## CuO (Cmce)
r2SCAN results
cell volume per atom: 10.3 Å^3/atom
experiment: CuO (C2/c): volume 9.85 Å³/atom (diffraction)

## K3In2Br5 (I4/mmm), -2.4% biaxial strain in the (100) plane
PBEsol results
cell volume per atom: 33.8 Å^3/atom

## Sn<sub>5</sub>Ge<sub>6</sub>C (Pm)
HSE12 results
cell volume per atom: 25.1 Å^3/atom

## WNb<sub>2</sub>HfO<sub>10</sub> (P4), under an applied pressure of 10 GPa
HSE06 results
cell volume per atom: 12.3 Å^3/atom

## Ba2CaScTi2O9 (P-3m1)
r2SCAN results
cell volume per atom: 12.9 Å^3/atom

## Pt<sub>7</sub>Fe<sub>2</sub> (Fmmm)
PBEsol results
cell volume per atom: 14.4 Å^3/atom

## NaLiTlPO4 (I-4)
WC results
cell volume per atom: 13.2 Å^3/atom

## Sn<sub>2</sub>TiS<sub>4</sub>Se<sub>2</sub> (C2/m)
r²SCAN+rVV10 results
cell volume per atom: 23.1 Å^3/atom